compound & space group & case & experiment & functional & formation energy [eV/atom] \\
\hline
tetragonal SrTiO$_{3}$ & - & - & SrTiO3 (Pm-3m): formation enthalpy -1672.4 kJ/mol (298 K) & PBEsol & -3.3 \\
Ni2 Sb1 Te2 & P6$_{3}$/mmc, hexagonal & sheet, number of layers: 1 & - & rev-vdW-DF2 & -0.2 \\
D019 YAl$_{3}$ & P6$_{3}$/mmc, hexagonal & - & formation enthalpy -186 kJ/mol (give or take 0.019, at 298 K, by high-temperature Calvet calorimetry) & PBE & -0.4 \\
Cd4 Hg4 S3 Se4 Te1 & Imm2, orthorhombic & - & - & MACE-MPA-0+D3(BJ) (machine-learned potential) & -0.4 \\